{"formula": "Mn2Co4HgGe", "sg": "R-3m, no. 166", "xc": "DFT (r2SCAN)", "DOS near EF (about ±0.2 eV) [states/eV per atom]": 0.635, "spin polarization near the Fermi level [%]": -20.57, "highest spin moment of any atom [μB]": 3.296}
{"formula": "ordered GaTe0.25Se0.25S0.5", "case": "2D sheet", "xc": "r2SCAN+D3(BJ)", "directionally averaged hole effective mass (harmonic mean) [m_0]": 0.212}
{"formula": "ordered In0.5Al0.5N", "sg": "P3m1, no. 156", "xc": "DFT (PBE)", "theoretical density [g/cm³]": 5.318, "⟨dNN⟩ [angstrom]": 1.967, "a-axis length [angstrom]": 3.336, "c-axis lattice parameter [angstrom]": 5.500, "mean N-site bond distance (CN = 4) [angstrom]": 2.054}
{"formula": "KLaHf2O6", "sg": "Fm-3m, no. 225", "case": "at a pressure of 9 GPa", "xc": "DFT (PBE)", "computed Eg (direct) [eV]": 2.855}
{"formula": "MnFe2Al", "sg": "I4/mmm, no. 139", "case": "at a pressure of 12 GPa", "measured": "MnFe2Al (Fm-3m) at ambient pressure: saturation moment per atom = 0.395 μB (magnetization)", "xc": "DFT (LDA)", "magnetic moment per atom [μ_B/atom]": 0.0}
{"formula": "CuNiSe2", "sg": "P3m1, no. 156", "xc": "PET-OMat-S (machine-learned potential)", "elastic stiffness constant C44 [GPa]": 18.66, "VRH Poisson's ratio": 0.386, "polycrystalline longitudinal sound velocity [km/s]": 4.083, "transverse wave speed cT in a polycrystalline solid [km/s]": 1.763, "elastic-constant Debye temperature TD [K]": 222.8}
{"formula": "TiSnO4", "sg": "Cmmm, no. 65", "xc": "DFT (PBEsol)", "theoretical density [g/cm³]": 5.651, "⟨dNN⟩ [angstrom]": 1.980, "a-axis length [angstrom]": 6.633, "unit cell dimension b [angstrom]": 6.653, "c-axis lattice parameter [angstrom]": 3.071, "mean Sn-site bond distance (CN = 6) [angstrom]": 2.061}
{"formula": "ordered Ga0.5Al0.5N", "sg": "P3m1, no. 156", "case": "P3m1 configuration, 33% heteroatomic pairs", "xc": "DFT (PBE)", "computed bandgap [eV]": 2.6}
{"formula": "WC-type NbN", "xc": "rSCAN", "DOS near EF (about ±0.2 eV) [states/eV per atom]": 0.089}
{"formula": "SbNbAs2F2", "sg": "P-6m2, no. 187", "xc": "DFT (LDA)", "DOS near EF (about ±0.2 eV) [states/eV per atom]": 0.306}
{"formula": "2H beta-GaSe", "case": "-1% biaxial strain parallel to (0001)", "measured": "unstrained GaSe (hexagonal, P63/mmc): electronic permittivity = 7.44 (in the basal plane); unstrained GaSe (phase not stated): refractive index = 3 (at 514 nm)", "xc": "PBE+D3(BJ)", "remark": "doubtful", "ε∞ (isotropic average)": 7.819, "static refractive index n(0) averaged over directions": 2.796}
{"formula": "Sc8P3I3", "sg": "C2/m, no. 12", "xc": "SevenNet-0 (machine-learned potential)", "Voigt–Reuss–Hill shear modulus [GPa]": 22.81, "Young's modulus E in the Hill approximation [GPa]": 60.59}
{"formula": "ordered In0.6Ga0.4P0.6As0.4", "sg": "Imm2, no. 44", "case": "under biaxial strain of +1.5% in the (010) plane, other dimensions fixed", "xc": "DFT (LDA)", "remark": "doubtful: the gap is so narrow that the bands may be inverted", "directionally averaged hole effective mass (harmonic mean) [m_0]": 0.060}
{"formula": "PtSiCSn", "sg": "R3m, no. 160", "xc": "r2SCAN+rVV10", "lowest optical phonon frequency at Γ (imaginary shown as negative) [cm⁻¹]": 96.10}
{"formula": "Si3P4", "sg": "P63, no. 173", "xc": "PET-OMat-S (machine-learned potential)", "B0 [GPa]": 74}
{"formula": "MgY2Ge2", "sg": "P4/mbm, no. 127", "xc": "DFT (PBE)", "DOS near EF (about ±0.2 eV) [states/eV per atom]": 0.287}
{"formula": "PtSe2", "case": "2D sheet", "xc": "DFT (r2SCAN)", "E_vac − E_CBM [eV]": 4.4}
{"formula": "Ga2AlP2As", "sg": "P3m1, no. 156", "xc": "MACE-MPA-0 (machine-learned potential)", "B0 [GPa]": 82}
{"formula": "MgPbAl4O8", "sg": "F-43m, no. 216", "xc": "PBE0@PBE", "computed Eg (direct) [eV]": 4.730}
{"formula": "MgAl2CGe", "sg": "P3m1", "xc": "PET-OMAD-S (machine-learned potential)", "remark": "without LO-TO splitting", "highest-frequency Γ mode without LO–TO splitting [cm⁻¹]": 533}
{"formula": "Ti2PdPtSi4", "sg": "Pm", "xc": "WC", "computed bandgap [eV]": 0.0}
{"formula": "ordered Zn0.5Cd0.5WO4", "sg": "P2, no. 3", "case": "+1.6% [100] uniaxial strain, lateral dimensions fixed", "xc": "DFT (PBE)", "remark": "doubtful", "directionally averaged hole effective mass (harmonic mean) [m_0]": 2.433}
{"formula": "CrVTe4", "sg": "P-6m2", "xc": "rev-vdW-DF2", "magnetic moment per atom [μ_B/atom]": 0.1}
{"formula": "CeFeCoGe2", "sg": "I-4m2, no. 119", "case": "-1% biaxial strain parallel to (001)", "xc": "DFT (PBEsol)", "strain energy Es [meV/atom]": 2.888, "mean in-plane stress (negative in compression) [GPa]": -2.600}